DFT results

r²SCAN run on K3SiF7 (P4/mbm, No. 127) finished: mean atomic volume = 15 Å³ per atom
HSE06 run on potassium nitrite (Cm, No. 8) finished: mean atomic volume = 19 Å³ per atom [experiment: volume = 18.41 Å³/atom (diffraction)]
r²SCAN run on CdNa2S2 (P-4m2, No. 115) finished: mean atomic volume = 26 Å³ per atom
PBE run on Ca2AuBi (Fm-3m) finished: mean atomic volume = 28 Å³ per atom
r²SCAN run on MnTc2Ti (Fm-3m, No. 225) finished: mean atomic volume = 14 Å³ per atom
r2SCAN+rVV10 run on La4PI5 (Pmmn, No. 59) finished: mean atomic volume = 37 Å³ per atom
r2SCAN+U run on CrBaF4 (Cmc21, No. 36) finished: mean atomic volume = 15 Å³ per atom
PBE run on Li6NH3 (R-3) finished: mean atomic volume = 11 Å³ per atom